γ-Ge3N4 (space group Fd-3m), on the r2SCAN structure / r2SCANh / computed min. direct gap: 3.43 eV
inverse spinel Fe3O4 / PBEsol / spin magnetic moment of Fe: 3.31 μB [measured: ordered moment 3.82 μB (for Fe, A site, polarized neutron diffraction)]
EuMg2Sb2 (space group P-3m1, No. 164) / r2SCAN0 / lattice parameter a: 4.696 angstrom / unit cell dimension c: 7.781 angstrom [measured: a = 4.653, c = 7.667 Å (trigonal CaAl2Si2-type, single crystal, 6.6 K, single-crystal neutron diffraction)]
calciotantite (CaTa4O11), r2SCAN-optimized structure / QSGW with the vertex / computed electronic band gap: 6.4 eV [measured: band gap 4.4 eV (powder)]
L12 LiAl3 / B3LYP / elastic modulus C33: 139 GPa / elastic modulus C44: 24.3 GPa / elastic modulus C66: 24.3 GPa
Pb4FeSb6S14 (space group P21/c) / PBE+U (remark: it relaxed far from the starting structure) / compression modulus: 24 GPa
KTaO3 (space group Pm-3m, No. 221) / r2SCAN0 / average volume per atom: 12 Å^3/atom [measured: volume 12.69 Å³/atom (298 K, diffraction)]
chalcopyrite AgInS2 (space group I-42d, No. 122) / B3LYP / average volume per atom: 26 Å^3/atom [measured: volume 24.16 Å³/atom (diffraction)]
YSAG (Y3Sc2Al3O12), r2SCAN-optimized structure / CAM-B3LYP / computed min. direct gap: 9.41 eV [measured: band gap 6.0 eV (garnet, 298 K)]
A15 Zr3Au (space group Pm-3n) / r2SCAN+D4 / average volume per atom: 21 Å^3/atom [measured: volume 20.64 Å³/atom (diffraction)]
MgFe2O4 (space group Imma) / optB86b-vdW / lattice parameter a: 5.868 angstrom / cell length b: 5.962 angstrom / unit cell dimension c: 8.287 angstrom
ilmenite-type NiTiO3 / B3LYP / average volume per atom: 10 Å^3/atom [measured: volume 10.11 Å³/atom (diffraction)]
Fe3Al2Si4 (space group Cmcm, No. 63) / AM05 / average volume per atom: 12 Å^3/atom [measured: volume 12.81 Å³/atom (293 K, diffraction)]
GaP / HSE06 / elastic modulus C33: 141 GPa / elastic modulus C44: 72.4 GPa / elastic modulus C66: 72.4 GPa [measured: C44 70.33 GPa (single crystal, 300 K)]
carobbiite (KF) / BLYP / NAC-corrected ω_max at Γ: 297 cm-1 / zone-center LO phonon frequency: 297 cm-1 [measured: zone-centre LO phonon 334 cm⁻¹ (rock salt)]
A15 Nb3Pb / vdW-DF-cx / net magnetic moment μ: 0.0 μB/atom
UB4 (space group P4/mbm, No. 127) / revPBE (remark: in its own antiferromagnetic order) / net magnetic moment μ: 0.0 μB/atom
C15 Laves phase TaV2 / rev-vdW-DF2 / lattice parameter a: 7.087 angstrom [measured: a = 7.16 Å (diffraction)]
zero-dimensional perovskite Cs4PbBr6 (space group R-3c, No. 167) / PBE+D3 / heat of formation: -1.6 eV atom⁻¹
Cr2(SO4)3 (space group R-3, No. 148) / PBE / computed electronic band gap: 1.8 eV
C14 HfAl2 / revPBE+D3 / heat of formation: -0.5 eV atom⁻¹
rock-salt YbAs / r2SCAN+D4 / spin magnetic moment of Yb: 0.47 μB [measured: ordered moment 0.85 μB (for Yb)]
Li3NiCoMnO6 (space group C2) / r2SCAN+D3 (remark: with HSE06's ε∞) / NAC-corrected ω_max at Γ: 712 cm-1
cadmoselite (CdSe) / PBE+D3 (remark: of the electrons alone, at long wavelengths) / refractive index: 2.75 / optical anisotropy Δn: 0.0128 [measured: refractive index 2.6 (300 K, near band gap, long-wavelength side), size of the birefringence 0.0195 (single crystal, at 2600 nm)]
ThSi2-type BaGe2 (space group I41/amd) / AM05 / average volume per atom: 27 Å^3/atom [measured: volume 27.93 Å³/atom (diffraction)]
rhombohedral BiI3 (space group R-3) / PBE0 / computed electronic band gap: 3.9 eV [measured: optical gap 1.73 eV (298 K, optical absorption)]
tetragonal LaOCl, r2SCAN-optimized structure / PBEsol-1/2 / computed min. direct gap: 6.20 eV
Ce2O3 (space group P-3m1, No. 164) / r2SCANh / computed min. direct gap: 2.07 eV [measured: band gap 2.4 eV]
NaAl11O17 (space group P63/mmc) / r2SCAN+D3 / lattice parameter a: 5.582 angstrom / unit cell dimension c: 22.505 angstrom [measured: a = 5.602, c = 22.626 Å (diaoyudaoite, single crystal)]
tetragonal CsO2 / optB88-vdW / spin magnetic moment of O: 0.33 μB
GaAs, r2SCAN-optimized structure / LC-ωPBE / computed min. direct gap: 5.59 eV [measured: band gap 1.43 eV (bulk)]
green phase BaHo2CuO5 / r2SCANh / average volume per atom: 13 Å^3/atom [measured: volume 13.67 Å³/atom (diffraction)]